Computed values

Measurements on FeAl (Pm-3m) at ambient pressure find an ordered moment of 0 μB (for Fe). r2SCAN+SOC gives intermetallic FeAl [Imma, No. 74] (4 GPa) (remark: doubtful: the cells may differ in a second way, such as a distortion that only some of them made, so their differences needn't come from the stated change) a density of states within about 0.2 eV of the Fermi energy of 0.677 states/eV per atom, a largest atomic spin magnetic moment of 2.299 μB and a magnitude of the largest atomic orbital magnetic moment of 0.059 μB.
optB86b-vdW gives intermetallic BaMgAg2In2 [P-3m1, No. 164] a density of states within about 0.2 eV of the Fermi energy of 0.529 states/eV per atom.
MS1 gives GaAl2N2As [I-4m2] a density of states within about 0.2 eV of the Fermi energy of 0.103 states/eV per atom.
AM05 gives TaNb2CN2 [Amm2] a density of states within about 0.2 eV of the Fermi energy of 0.450 states/eV per atom.